{"compound": "iron aluminum silicide (Fe3Al2Si3)", "space_group": "P-1", "system": "compare: elements", "observed": "volume = 12.54 Å³/atom (293 K, diffraction)", "method": "DFT (PBEsol)", "volume V from the PBE functional revised for solids (PBEsol) [A^3/atom]": 11.94, "PBEsol formation enthalpy ΔHf at 0 K [eV/atom]": -0.557}
{"compound": "C16 NiZr2", "space_group": "I4/mcm", "system": "compare: mixture", "observed": "volume = 18.47 Å³/atom (diffraction), formation enthalpy = -93.61 kJ/mol (298 K, direct synthesis calorimetry)", "method": "DFT (PBEsol)", "volume V from the PBE functional revised for solids (PBEsol) [A^3/atom]": 17.68, "PBEsol formation enthalpy ΔHf at 0 K [eV/atom]": -0.350}
{"compound": "hafnium tantalum arsenide (HfTaAs)", "space_group": "Pnma", "system": "compare: mixture", "method": "DFT (PBEsol)", "volume V from the PBE functional revised for solids (PBEsol) [A^3/atom]": 17.46, "PBEsol formation enthalpy ΔHf at 0 K [eV/atom]": -0.766}
{"compound": "Sc5Sb2", "space_group": "Cmcm", "system": "compare: mixture", "method": "DFT (PBEsol)", "volume V from the PBE functional revised for solids (PBEsol) [A^3/atom]": 22.61, "PBEsol formation enthalpy ΔHf at 0 K [eV/atom]": -0.707, "largest magnetic moment on any atom in GGA-PBEsol [μB]": 0.00}
{"compound": "CaPdSi", "space_group": "P21/c", "system": "compare: mixture", "method": "DFT (PBEsol)", "volume V from the PBE functional revised for solids (PBEsol) [A^3/atom]": 19.03, "PBEsol formation enthalpy ΔHf at 0 K [eV/atom]": -0.821}
{"compound": "C49 hafnium disilicide", "space_group": "Cmcm", "system": "compare: mixture", "observed": "volume = 16.23 Å³/atom (diffraction)", "method": "DFT (PBEsol)", "volume V from the PBE functional revised for solids (PBEsol) [A^3/atom]": 15.86, "PBEsol formation enthalpy ΔHf at 0 K [eV/atom]": -0.663}
{"compound": "yttrium nickel silicide (YNiSi)", "space_group": "Pnma", "system": "compare: structure", "method": "DFT (PBEsol)", "volume V from the PBE functional revised for solids (PBEsol) [A^3/atom]": 16.51, "PBEsol formation enthalpy ΔHf at 0 K [eV/atom]": -0.877}
{"compound": "Ti2NbO6", "space_group": "P-31m", "system": "compare: mixture", "method": "DFT (PBEsol)", "volume V from the PBE functional revised for solids (PBEsol) [A^3/atom]": 10.54, "PBEsol formation enthalpy ΔHf at 0 K [eV/atom]": -2.914, "largest magnetic moment on any atom in GGA-PBEsol [μB]": 0.11}
{"compound": "calcium copper iridium oxide (CaCu3Ir4O12)", "space_group": "Im-3", "system": "compare: mixture", "method": "DFT (PBEsol)", "volume V from the PBE functional revised for solids (PBEsol) [A^3/atom]": 10.24, "PBEsol formation enthalpy ΔHf at 0 K [eV/atom]": -0.963, "largest magnetic moment on any atom in GGA-PBEsol [μB]": 0.00}
{"compound": "BaMg6Ge2", "space_group": "P4/mmm", "system": "compare: mixture", "method": "DFT (PBEsol)", "volume V from the PBE functional revised for solids (PBEsol) [A^3/atom]": 23.50, "PBEsol formation enthalpy ΔHf at 0 K [eV/atom]": -0.278}
{"compound": "vanadium boride (V5B6)", "space_group": "Cmmm", "system": "compare: mixture", "method": "DFT (PBEsol)", "volume V from the PBE functional revised for solids (PBEsol) [A^3/atom]": 8.52, "PBEsol formation enthalpy ΔHf at 0 K [eV/atom]": -0.890}
{"compound": "hexagonal magnesium boron nitride", "system": "compare: mixture", "observed": "volume = 12.46 Å³/atom (diffraction)", "method": "DFT (PBEsol)", "volume V from the PBE functional revised for solids (PBEsol) [A^3/atom]": 12.40, "PBEsol formation enthalpy ΔHf at 0 K [eV/atom]": -0.898}
{"compound": "Hf7TiO16", "space_group": "Fm-3m", "system": "compare: mixture", "method": "DFT (PBEsol)", "volume V from the PBE functional revised for solids (PBEsol) [A^3/atom]": 10.50, "PBEsol formation enthalpy ΔHf at 0 K [eV/atom]": -3.402}
{"compound": "strontium nickel arsenide (SrNi5As3)", "space_group": "Cmcm", "system": "compare: elements", "method": "DFT (PBEsol)", "volume V from the PBE functional revised for solids (PBEsol) [A^3/atom]": 14.65, "PBEsol formation enthalpy ΔHf at 0 K [eV/atom]": -0.560}
{"compound": "BaBF5", "space_group": "Pmn2_1", "system": "compare: mixture", "method": "DFT (PBEsol)", "volume V from the PBE functional revised for solids (PBEsol) [A^3/atom]": 13.46, "PBEsol formation enthalpy ΔHf at 0 K [eV/atom]": -3.407}
{"compound": "Y2NiGa", "space_group": "P21/m", "system": "compare: elements", "method": "DFT (PBEsol)", "volume V from the PBE functional revised for solids (PBEsol) [A^3/atom]": 21.04, "PBEsol formation enthalpy ΔHf at 0 K [eV/atom]": -0.526}
{"compound": "rhodium tin arsenide (Rh2SnAs)", "space_group": "P2_1/c", "system": "compare: mixture", "method": "DFT (PBEsol)", "volume V from the PBE functional revised for solids (PBEsol) [A^3/atom]": 16.56, "PBEsol formation enthalpy ΔHf at 0 K [eV/atom]": -0.572}
{"compound": "hafnium germanate (HfGeO4)", "space_group": "I4_1/a", "system": "compare: mixture", "observed": "volume = 10.34 Å³/atom (diffraction)", "method": "DFT (PBEsol)", "volume V from the PBE functional revised for solids (PBEsol) [A^3/atom]": 10.29, "PBEsol formation enthalpy ΔHf at 0 K [eV/atom]": -2.665}
{"compound": "lanthanum antimonide (La5Sb3)", "space_group": "P6_3/mcm", "system": "compare: mixture", "observed": "formation enthalpy = -853.7 kJ/mol (300 K, direct-reaction isoperibol calorimetry)", "method": "DFT (PBEsol)", "volume V from the PBE functional revised for solids (PBEsol) [A^3/atom]": 31.56, "PBEsol formation enthalpy ΔHf at 0 K [eV/atom]": -1.024, "largest magnetic moment on any atom in GGA-PBEsol [μB]": 0.00}
{"compound": "lead telluride (PbTe3)", "space_group": "P4/mmm", "system": "compare: mixture", "method": "DFT (PBEsol)", "volume V from the PBE functional revised for solids (PBEsol) [A^3/atom]": 32.37, "PBEsol formation enthalpy ΔHf at 0 K [eV/atom]": -0.144}
{"compound": "monocalcium aluminate (CaAl2O4)", "space_group": "P2_1", "system": "compare: structure", "observed": "CaAl2O4 (P21/c): volume = 12.73 Å³/atom (diffraction), formation enthalpy = -556.18 kcal/mol (298 K)", "method": "DFT (PBEsol)", "volume V from the PBE functional revised for solids (PBEsol) [A^3/atom]": 12.74, "PBEsol formation enthalpy ΔHf at 0 K [eV/atom]": -3.075}
{"compound": "zirconium tantalum nitride (ZrTaN)", "space_group": "P4/nmm", "system": "compare: mixture", "method": "DFT (PBEsol)", "volume V from the PBE functional revised for solids (PBEsol) [A^3/atom]": 14.17, "PBEsol formation enthalpy ΔHf at 0 K [eV/atom]": -1.259}
{"compound": "Y3HfIr4", "space_group": "P4/mmm", "system": "compare: mixture", "method": "DFT (PBEsol)", "volume V from the PBE functional revised for solids (PBEsol) [A^3/atom]": 18.85, "PBEsol formation enthalpy ΔHf at 0 K [eV/atom]": -0.796}
{"compound": "zirconium nitride (Zr5N2)", "space_group": "C2/c", "system": "compare: elements", "method": "DFT (PBEsol)", "volume V from the PBE functional revised for solids (PBEsol) [A^3/atom]": 16.81, "PBEsol formation enthalpy ΔHf at 0 K [eV/atom]": -1.164}
{"compound": "LiCu2Si", "space_group": "Fm-3m", "system": "compare: mixture", "observed": "volume = 12.04 Å³/atom (diffraction)", "method": "DFT (PBEsol)", "volume V from the PBE functional revised for solids (PBEsol) [A^3/atom]": 11.45, "PBEsol formation enthalpy ΔHf at 0 K [eV/atom]": -0.252}